L21 TaNi<sub>2</sub>Ga by PET-OMAD-S (machine-learned potential) (remark: without LO-TO splitting) -> ω<sub>max</sub>(Γ) 198 cm^-1
Ni<sub>2</sub>CuGa<sub>4</sub> (I4/mmm) by PBEsol -> mean density of states in a window of roughly ±0.2 eV centred on E<sub>F</sub> 0.360 states/eV per atom, VRH shear modulus G 45.62 GPa, Hill Young's modulus E<sub>H</sub> 123.0 GPa, elastic constant C<sub>11</sub> 161.2 GPa, elastic constant C<sub>12</sub> 122.6 GPa, elastic constant C<sub>13</sub> 117.5 GPa
CaYCuS3 (C2/m) by r2SCAN -> heat of formation -1.86 eV/atom
KInS (P2<sub>1</sub>/m) by LDA (remark: doubtful: it relaxed to a cell whose proportions differ from the given one's by over 8%) -> minimum optical phonon frequency ω<sub>min</sub> at the Γ point (imaginary modes negative) 56.21 cm^-1
CaCd<sub>2</sub>Zn<sub>2</sub>S<sub>5</sub> (R3m) by optB88-vdW -> calculated band gap E<sub>g</sub> 1.27 eV
LaCu<sub>2</sub>P<sub>2</sub> (P-3m1) by HSE06 (remark: doubtful: it includes the strain energy of another functional's geometry) -> heat of formation -0.76 eV/atom
Al<sub>3</sub>B<sub>2</sub>NP<sub>4</sub> (R3m) by HSE06 -> cell volume per atom 14.6 Å³/atom
Sn<sub>2</sub>Ge<sub>2</sub>STe<sub>3</sub> (R3m), +3% isotropic strain within the (0001) plane by LDA -> cell volume per atom 27.2 Å³/atom
HfZrAu<sub>2</sub> (P4mm) by vdW-DF3-opt2 -> cell volume per atom 19.4 Å³/atom
Be<sub>2</sub>Zn<sub>3</sub>Se<sub>4</sub>Te (R3m) by r2SCANh -> calculated direct gap E<sub>g</sub>,dir 2.640 eV
NbW<sub>3</sub> (P4/mmm) by PBEsol -> mean ρ<sub>0</sub> × λ over crystal directions 8.551 10⁻¹⁶ Ω m², in-plane ρλ product 8.618 10⁻¹⁶ Ω m², ρλ product along [001] 8.421 10⁻¹⁶ Ω m², Poisson's ratio ν<sub>H</sub> in the Hill approximation 0.305, aggregate compressional wave velocity V<sub>P</sub> 5.227 km/s, shear sound speed (polycrystalline) 2.769 km/s
Ti<sub>2</sub>MoAl<sub>5</sub> (Pmmm) by PBEsol -> elastic-constant Debye temperature T<sub>D</sub> 540.6 K
Ag<sub>2</sub>Al<sub>2</sub>SO<sub>3</sub> (Pc) by LDA -> energy of mixing ΔE<sub>mix</sub> (reference states: AgAlO<sub>2</sub> and AgAlS<sub>2</sub>, both in space group Pna21) -2.021 meV/atom
D022 TiAl3 (I4/mmm) by LDA -> heat of formation -0.43 eV/atom [experiment: formation enthalpy = -34 kcal/mol]
MnP-type palladium monosilicide (Pnma), uniaxial strain ε = -2.4% along [001] by PET-OMat-S (machine-learned potential) -> cell volume per atom 15.0 Å³/atom [experiment: unstrained PdSi (Pnma): volume = 14.51 Å³/atom (diffraction)]
CuAl<sub>5</sub> (P-3m1) by PET-OMat-S (machine-learned potential) -> heat of formation -0.04 eV/atom
WHfMo2S8 (P-6m2), in the WTiMo2S8 lattice by rVV10 -> mean density of states in a window of roughly ±0.4 eV centred on E<sub>F</sub> 0.116 states/eV per atom
WVZrSnS<sub>8</sub> (P-1) by HSE06 -> mean density of states in a window of roughly ±0.4 eV centred on E<sub>F</sub> 0.310 states/eV per atom, VRH shear modulus G 30.16 GPa, Hill Young's modulus E<sub>H</sub> 72.71 GPa, Poisson's ratio ν<sub>H</sub> in the Hill approximation 0.206, aggregate compressional wave velocity V<sub>P</sub> 4.251 km/s, shear sound speed (polycrystalline) 2.588 km/s
NaMoTl2F6 (Fm-3m) by PET-OMat-S (machine-learned potential) -> minimum optical phonon frequency ω<sub>min</sub> at the Γ point (imaginary modes negative) -38.40 cm^-1
ScTa<sub>2</sub>Ru<sub>3</sub> (P4/mmm) by PET-OMAD-S (machine-learned potential) -> elastic constant C<sub>44</sub> 90.05 GPa, Poisson's ratio ν<sub>H</sub> in the Hill approximation 0.319, aggregate compressional wave velocity V<sub>P</sub> 5.015 km/s, shear sound speed (polycrystalline) 2.586 km/s, elastic-constant Debye temperature T<sub>D</sub> 344.7 K
CsNaMg<sub>2</sub>As<sub>2</sub> (P4mm) by r2SCAN -> cell volume per atom 29.2 Å³/atom
Y<sub>2</sub>ZnAl (Amm2) by PET-MAD-S 1.6 (machine-learned potential) -> bulk modulus B<sub>0</sub> 53 GPa
FrZnI<sub>3</sub> (P6<sub>3</sub>/mmc) by HSE06 -> cell volume per atom 42.2 Å³/atom
AuPS<sub>2</sub> (Cm) by LDA -> cell volume per atom 20.2 Å³/atom